DFT results

[r2SCAN] EuRh2GeSi (space group I4mm): average volume per atom = 17.7 A^3/atom
[r2SCAN] CeIr2B2C (space group I4/mmm): average volume per atom = 12.7 A^3/atom; vs experimental value: volume = 12.79 Å³/atom (diffraction)
[r2SCAN] BiCu2F8 (space group I422): average volume per atom = 13.8 A^3/atom
[r2SCAN] CoRuIr2 (space group I4/mmm): average volume per atom = 13.3 A^3/atom